r²SCAN+rVV10 predicts that Ag<sub>2</sub>MnO<sub>2</sub> in C2/m, No. 12 has a maximum local moment m<sub>max</sub> of 2.97 μ_B, a μ<sub>0M</sub> of 0.00 T, a magnitude of the spin polarization at the Fermi level of 0.0 % and an energy gain of the FM state over the most stable alternative spin configuration of -53 meV per magnetic atom.
DFT-r2SCAN gives GdSc<sub>2</sub>B<sub>6</sub> in C2/m, No. 12 a maximum local moment m<sub>max</sub> of 7.00 μ_B, a μ<sub>0M</sub> of 0.87 T, a magnitude of the spin polarization at the Fermi level of 2 % and an energy gain of the FM state over the most stable alternative spin configuration of 11 meV per magnetic atom.
r²SCAN+rVV10 predicts that EuIn<sub>2</sub>As<sub>2</sub> in P6<sub>3</sub>/mmc, No. 194 (remark: the magnetic order is undecided) has a maximum local moment m<sub>max</sub> of 6.85 μ_B, a μ<sub>0M</sub> of 0.60 T, a magnitude of the spin polarization at the Fermi level of 85 % and an energy gain of the FM state over the most stable alternative spin configuration of 1 meV per magnetic atom. When it is measured, the saturation moment per atom is 1.4 μB (hexagonal, single crystal, in a saturating field, 5 K, SQUID magnetisation).
DFT-r2SCAN predicts that Fe4GeN5 in I-4 has a maximum local moment m<sub>max</sub> of 3.22 μ_B, a μ<sub>0M</sub> of 0.00 T and an energy gain of the FM state over the most stable alternative spin configuration of -488 meV per magnetic atom.
DFT-r2SCAN gives Li<sub>5</sub>CoN<sub>2</sub> in P6/mmm, No. 191 a maximum local moment m<sub>max</sub> of 1.58 μ_B, a μ<sub>0M</sub> of 0.00 T, a magnitude of the spin polarization at the Fermi level of 0.0 % and an energy gain of the FM state over the most stable alternative spin configuration of -41 meV per magnetic atom.
DFT-r2SCAN predicts that BaCr3S3 in P63/m has a maximum local moment m<sub>max</sub> of 3.29 μ_B, a μ<sub>0M</sub> of 0.32 T, a magnitude of the spin polarization at the Fermi level of 100 % and an energy gain of the FM state over the most stable alternative spin configuration of -296 meV per magnetic atom.
DFT-PBE gives LiMnBi in P4/nmm, No. 129 a maximum local moment m<sub>max</sub> of 3.66 μ_B, a μ<sub>0M</sub> of 0.00 T and an energy gain of the FM state over the most stable alternative spin configuration of -259 meV per magnetic atom.
r²SCAN+U gives Na<sub>3</sub>Fe<sub>5</sub>O<sub>9</sub> in P-1, No. 2 (remark: the magnetic order is undecided) a maximum local moment m<sub>max</sub> of 4.00 μ_B, a μ<sub>0M</sub> of 0.00 T and an energy gain of the FM state over the most stable alternative spin configuration of -32 meV per magnetic atom.
DFT-PBE predicts that rhodochrosite (MnCO₃) in R3̄c, #167 has a maximum local moment m<sub>max</sub> of 4.19 μ_B, a μ<sub>0M</sub> of 0.00 T and an energy gain of the FM state over the most stable alternative spin configuration of -36 meV per magnetic atom. When it is measured, the ordered moment is 5 μB (calcite, for Mn).
r²SCAN+U gives FeO<sub>2</sub> in Pca2<sub>1</sub>, No. 29 a maximum local moment m<sub>max</sub> of 3.47 μ_B, a μ<sub>0M</sub> of 0.00 T, a magnitude of the spin polarization at the Fermi level of 0.0 % and an energy gain of the FM state over the most stable alternative spin configuration of -9 meV per magnetic atom.
DFT-r2SCAN predicts that Fe5Ti3O12 in P1 has a maximum local moment m<sub>max</sub> of 3.70 μ_B, a μ<sub>0M</sub> of 0.68 T and an energy gain of the FM state over the most stable alternative spin configuration of -65 meV per magnetic atom.
DFT-r2SCAN gives SrMgMnN<sub>2</sub> in P-3m1, No. 164 a maximum local moment m<sub>max</sub> of 3.46 μ_B, a μ<sub>0M</sub> of 0.00 T and an energy gain of the FM state over the most stable alternative spin configuration of -596 meV per magnetic atom.
r²SCAN+rVV10 predicts that Ba2AgFeS4 in P21/m has a maximum local moment m<sub>max</sub> of 3.51 μ_B, a μ<sub>0M</sub> of 0.00 T and an energy gain of the FM state over the most stable alternative spin configuration of -66 meV per magnetic atom.
r²SCAN+U gives Li<sub>2</sub>NiPdF<sub>6</sub> in I4/mmm, No. 139 a maximum local moment m<sub>max</sub> of 1.67 μ_B and a μ<sub>0M</sub> of 0.00 T.
DFT-r2SCAN gives La<sub>3</sub>FeSb<sub>5</sub> in P6<sub>3</sub>/mcm, No. 193 a maximum local moment m<sub>max</sub> of 3.27 μ_B, a μ<sub>0M</sub> of 0.00 T, a magnitude of the spin polarization at the Fermi level of 0.0 % and an energy gain of the FM state over the most stable alternative spin configuration of -139.4 meV per magnetic atom.
DFT-r2SCAN gives MnRuOs<sub>3</sub> in Cmcm, No. 63 a maximum local moment m<sub>max</sub> of 2.89 μ_B, a μ<sub>0M</sub> of 0.00 T, a magnitude of the spin polarization at the Fermi level of 0.0 % and an energy gain of the FM state over the most stable alternative spin configuration of -153 meV per magnetic atom.